Simulation summary

Formula; Symmetry; observed; Method; Remark; ΔE_f [eV per atom]
orthorhombic Cu2HOI; Pnma, orthorhombic; -; SevenNet-l3i5 (machine-learned potential); doubtful: it relaxed to a cell whose proportions differ from the given one's by over 8%; -0.40
orthorhombic TiSnSr2O6; Pmm2, orthorhombic; -; r2SCAN meta-GGA; -; -2.98
hexagonal InSe; P63/mmc, hexagonal; InSe (phase not stated): formation enthalpy -118 kJ/mol, or -0.6115 eV/atom (powder, 298.15 K, uncertainty 13 kJ/mol, auxiliary data not documented, oxygen combustion calorimetry); r2SCAN meta-GGA; -; -0.51
HfZr2CN2; P3m1; -; MACE-MPA-0 (machine-learned potential); -; -1.53
PbGe3; P3m1; -; PET-MAD-S 1.6 (machine-learned potential); -; 0.18
cubic elpasolite VKRb2F6; -; -; RPBE; doubtful: it includes the strain energy of another functional's geometry; -2.77
rhombohedral SbBiSe2Te; R3m, rhombohedral; -; PET-OMAD-S+D3(BJ) (machine-learned potential); -; -0.27
trigonal In2Ni; P-3m1, trigonal; -; DFT (PBEsol); -; 0.06
trigonal PtSi5C5Sn; P3m1, trigonal; -; SevenNet-l3i5 (machine-learned potential); -; 0.01
rhombohedral GaInNAs; R3m, rhombohedral; -; revPBE; -; 0.26
rhombohedral NbKS3; R3m, rhombohedral; -; DFT (PBE); -; -0.99
hexagonal Ga2La; P6/mmm, hexagonal; formation enthalpy -207.6 kJ/mol (298 K, direct synthesis calorimetry); PW91; -; -0.69
tetragonal Tl6Sb5Bi; P-4m2, tetragonal; -; r2SCAN meta-GGA; -; 0.10
monoclinic ordered Bi2S1.5Te1.5; C2/m, monoclinic; -; r2SCAN meta-GGA; doubtful: it includes the strain energy of another functional's geometry; -0.30
monoclinic ordered Sc0.5In0.5N; Pm, monoclinic; -; DFT (PBE); doubtful: it includes the strain energy of another functional's geometry; -0.75
rhombohedral AlInO3; R32, rhombohedral; -; DFT (PBE); -; -2.20
orthorhombic SnZn3Co2Nd2; Cmcm, orthorhombic; -; DFT (PBE); -; -0.27
hexagonal Co6AlP4; P-6m2, hexagonal; -; DFT-LDA; doubtful: it includes the strain energy of another functional's geometry; -0.70
CoPt7Ni6; C2/m; -; MACE-MPA-0 (machine-learned potential); -; -0.09
orthorhombic GaB3N2P2; Pmm2, orthorhombic; -; WC; doubtful: it includes the strain energy of another functional's geometry; -0.15
wurtzite BeS; -; BeS (F-43m): formation enthalpy -233 kJ/mol (298 K, thermochemical tables); rSCAN; doubtful: it includes the strain energy of another functional's geometry; -1.25
tetragonal CdSnS2; P4/mmm, tetragonal; -; r2SCAN meta-GGA; -; -0.53
monoclinic BiScSr2O6; C2/c, monoclinic; -; SCAN; doubtful: it includes the strain energy of another functional's geometry; -2.69
fluorite ZrO2; -; ZrO2 (phase not stated): formation enthalpy -1101.3 kJ/mol (298 K); DFT (PBE); -; -3.39
rhombohedral PdCoSi2Ge2; R-3m, rhombohedral; -; DFT (PBE); -; -0.18
Ni3Sn2Bi2; C2/m; -; DFT (PBEsol); -; -0.13
cubic FeSi; Fm-3m, cubic; FeSi (FeSi type, P213): formation enthalpy -19.2 kcal/mol, or -0.416 eV/atom; MACE-MPA-0 (machine-learned potential); not the ground state; 0.21
trigonal Hg2Cd4SeTe5; P3m1, trigonal; -; DFT (PBEsol); -; -0.31
cubic MnSi; Pm-3m, cubic; MnSi (P213): formation enthalpy -58.62 kJ/mol; DFT (PBEsol); -; -0.43
HfTi3Si4; Pmmn; -; PET-OMAD-S (machine-learned potential); -; -0.60
hexagonal PbSe; P63/mmc, hexagonal; PbSe (Fm-3m): formation enthalpy -102.9 kJ/mol (298 K); rev-vdW-DF2; -; -0.42
tetragonal Sc4YBN6; P4mm, tetragonal; -; DFT (PBEsol); -; -1.38